Calculated properties

Task: estimate the DFT-r2SCAN result for Heusler LiPd2Ge.
Answer: near-Fermi-level density of states (DOS, window half-width ≈ 0.2 eV) 0.420 states/eV per atom and ⟨vF⟩ 7.649 10⁵ m/s

Q: What does PBE0 give for WS2 in P63/mmc (-3% (0001) biaxial strain)?
A: The calculated energy band gap is 2.2 eV.
In experiments on unstrained WS2 (2H, P63/mmc), the band gap is 1.3 eV (bulk).

Task: estimate the DFT-PBEsol result for CoSe in P63/mmc.
Answer: near-Fermi-level density of states (DOS, window half-width ≈ 0.2 eV) 0.936 states/eV per atom and ⟨vF⟩ 3.534 10⁵ m/s

Q: What does MACE-MPA-0 (machine-learned potential) give for FeCo2Pd5 in Pm?
A: The average volume per atom is 14 A^3/atom.

Q: What does DFT-PBE give for Ge4SSe3 in Pm (uniaxial strain ∥ [010]: -1%)?
A: The electron effective mass m* is 0.25 m0.

Task: estimate the DFT-PBEsol result for Li2BaSrH6 in P4/mmm.
Answer: average volume per atom 11 A^3/atom

Task: estimate the DFT-PBE result for MnCoNiSi in F-43m.
Answer: average volume per atom 11 A^3/atom

Q: What does DFT-PBE give for Ag3Cu9Sn4 in Pm?
A: The unit cell dimension a is 5.770 Å, the cell length b is 4.450 Å, the c-axis lattice parameter is 9.903 Å, the density is 8.950 g/cm3, the mean nearest-neighbour (NN) spacing is 2.685 Å and the ∠(a, c) of the conventional cell is 91.07 degrees.

Task: estimate the PET-OMat-S (machine-learned potential) result for InAl2N3 in Cmc21 (uniaxial strain ∥ [001]: -0.75%).
Answer: average volume per atom 12 A^3/atom

Q: What does rVV10 give for a 2D form of Sn2Ge2SSe3 (biaxially strained in plane by +1%) (remark: doubtful)?
A: The ionisation energy is 4.3 eV.

Task: estimate the DFT-r2SCAN result for HfGeN2 in P4/mmm.
Answer: formation energy -0.6 eV/atom

Q: What does DFT-r2SCAN give for Ga3AlAs4 in P3m1?
A: The average volume per atom is 23 A^3/atom.

Q: What does DFT-r2SCAN give for Heusler MnCo2Si (with the lattice vectors of MnCo2Ge)?
A: The net spin moment is 1.3 Bohr magnetons per atom.
Experimentally, unstrained MnCo2Si (L2_1 Heusler, Fm-3m) has a saturation moment per atom of 1.25 μB.

Q: What does PET-OMat-S (machine-learned potential) give for Cd3ZnSeTe3 in R3m (remark: without LO-TO splitting)?
A: The top zone-centre optical mode is 180 cm⁻¹.

Q: What does optB88-vdW give for Hf2ZrS5Se in P3m1 (+1.5% biaxial strain parallel to (0001), zero out-of-plane strain)?
A: The calculated minimum direct energy gap is 1.166 eV.

Task: estimate the LDA (VWN) result for HgBr2 in P42/nmc (-3% (001) biaxial strain).
Answer: calculated energy band gap 1.1 eV
Experiment gives unstrained HgBr2 (Cmc21) a band gap of 3.6 eV.

Task: estimate the DFT-PBE result for Cd3B2Pb3C2 in P-6m2 (under an applied pressure of 4 GPa).
Answer: average volume per atom 19 A^3/atom

Task: estimate the PET-OMat-S (machine-learned potential) result for CdZnSSe in P3m1 (-0.5% (0001) biaxial strain).
Answer: strain energy 0.383 meV atom⁻¹ and average in-plane stress (tensile positive) -0.502 GPa

Q: What does CHGNet 0.3.0 (machine-learned potential) give for In2MoO6 in P42/mnm?
A: The isotropic shear modulus μ (Hill approximation) is 41.79 GPa, the VRH Young's modulus is 113.3 GPa, the elastic modulus C11 is 149.9 GPa, the elastic modulus C12 is 114.9 GPa, the elastic modulus C13 is 104.1 GPa and the elastic modulus C33 is 255.2 GPa.

Task: estimate the DFT (LDA) result for SnSi3 in P21/m.
Answer: near-Fermi-level density of states (DOS, window half-width ≈ 0.4 eV) 0.124 states/eV per atom

Q: What does PBEsol+U give for MgNiO2 in P-3m1?
A: The calculated energy band gap is 2.2 eV.

Task: estimate the DFT-PBE result for γ-Si3N4 in Fd-3m (under an applied pressure of 16 GPa).
Answer: calculated minimum direct energy gap 3.507 eV
In experiments on Si3N4 (Fd-3m) at ambient pressure, the band gap is 4.85 eV (powder, soft X-ray emission and absorption).

Q: What does DFT-PBE give for ScGaN2 in P3m1?
A: The calculated energy band gap is 2.3 eV.

Task: estimate the PW91 result for a 2D form of MoTe2 (in-plane uniaxial ε = +4.5%, ⊥ shortest lattice translation, other dimensions kept constant).
Answer: calculated minimum direct energy gap 1.041 eV

Task: estimate the PBE+U result for Ni2ZnNb2O8 in C2/c.
Answer: formation energy -2.3 eV/atom

Task: estimate the DFT-r2SCAN result for TiNb2MoCo8 in P-4m2 (+2% biaxial strain parallel to (100), zero out-of-plane strain) (remark: doubtful).
Answer: net spin moment 1.1 Bohr magnetons per atom

Q: What does DFT-PBE give for RuPdGe2 in Pmn21 (+1.5% (100) biaxial strain)?
A: The average volume per atom is 16 A^3/atom.

Task: estimate the DFT (LDA) result for BaAg2Ga in R-3m.
Answer: near-Fermi-level density of states (DOS, window half-width ≈ 0.2 eV) 0.538 states/eV per atom

Q: What does MACE-MPA-0 (machine-learned potential) give for NaLiLa2Hf4O12 in P1?
A: The bulk elastic modulus is 145 GPa.

Q: What does DFT-PBE give for Pb3Zn2S4Se in R3m?
A: The formation energy is -0.6 eV/atom.

Q: What does PET-OMat-S (machine-learned potential) give for Ti2NbRu4Al in R-3m (+0.8% (11-20) biaxial strain)?
A: The average volume per atom is 15 A^3/atom.

Task: estimate the DFT-r2SCAN result for TaNbAl10 in P312 (remark: doubtful).
Answer: near-Fermi-level density of states (DOS, window half-width ≈ 0.4 eV) 0.454 states/eV per atom